DFT (LDA) gives hcp ruthenium (0001) (4.3 Å slab) an electronic DOS in a window of about ±0.2 eV centered on the Fermi energy of 1.369 states/eV per atom. DFT (PBEsol) gives Si substituting for Ge (site 2 of 2) in Ge3N4 [P31c] (1 in 12) a unit-cell parameter a of 8.200 Å, a unit cell dimension c of 5.921 Å, an average bond length at the dopant site (4 nearest neighbors) of 1.755 Å and a relative change in volume per atom of -1.356 %. DFT (PBE) predicts that a 2D slab of B₂PN has a calculated VBM–CBM gap of 1.7 eV. PET-OMat-S (machine-learned potential) predicts that orthorhombic HfWO₅ [Pmc2₁, No. 26] has a shear modulus (VRH average) of 32.71 GPa, an isotropic Young's modulus in the Voigt–Reuss–Hill (VRH) scheme of 78.57 GPa and a polycrystalline Poisson's ratio ν (Hill average) of 0.201. DFT (LDA) predicts that cubic NiMg (1 1 0) [Pm3̄m, No. 221] (10.6 Å slab) has an electronic DOS in a window of about ±0.2 eV centered on the Fermi energy of 0.507 states/eV per atom. PBEsol0 gives rhombohedral AlGaPAs [R3m, No. 160] a calculated VBM–CBM gap of 2.4 eV. DFT (PBEsol) gives osbornite (titanium nitride) a formation energy from the elements of -2.2 eV/atom. Experiment gives it a formation enthalpy of -338.1 kJ/mol (298 K). DFT (LDA) gives monoclinic In₃Ga₃Sb₂As₄ [Cm, No. 8] a mixing energy relative to InGaSb₂ and InGaAs₂ in the R3m structure of 13.98 meV atom⁻¹. DFT (PBE) gives a neutral N vacancy in MoN [P63/mmc] (32-atom cell, N-rich) a formation energy of 1.2 eV. DFT (PBE) predicts that P substituting for Te in ZrGeTe [P4/nmm] (1 in 8) (remark: doubtful) has a unit cell dimension c of 8.748 Å and a relative change in volume per atom of -1.672 %. PET-OMAD-S (machine-learned potential) gives a neutral Al-on-As antisite (site 4 of 4) in In3AlAs4 [R3m] (32-atom cell, from the pure elements) a formation energy of 2.2 eV. MACE-MPA-0 (machine-learned potential) gives a neutral vacancy on the O sublattice (site 3 of 3) in orthorhombic BaPbTi₂O₆ [Imm2, No. 44] (30-atom supercell, elemental reference states) a formation energy of 5.0 eV.